In2WPO8 (space group Cmmm) by r2SCAN -> ρ 7.229 g cm⁻³, average nearest-neighbor distance 1.835 angstrom, cell parameter a 6.491 angstrom, unit-cell edge length b 6.693 angstrom, unit-cell parameter c 6.054 angstrom, mean bond length between the P site and its 6 nearest neighbours 1.750 angstrom
GaB2NP2 (space group P3m1) by PBEsol -> lowest q = 0 optical phonon frequency ν_opt (minus sign if imaginary) 141.6 cm⁻¹, basal-plane (⊥ c) lattice thermal conductivity at T = 300 K 147.8 W/(m K)
AlCu2BSe4 (space group I-4) by WC -> mean atomic volume 19.0 Å³/atom
WO3 (tungstia) (space group P-42_1m), +0.75% biaxial strain in the (001) plane by SCAN+rVV10 -> mean atomic volume 13.9 Å³/atom; vs experiment: unstrained WO3 (P21/c): volume = 13.24 Å³/atom (diffraction)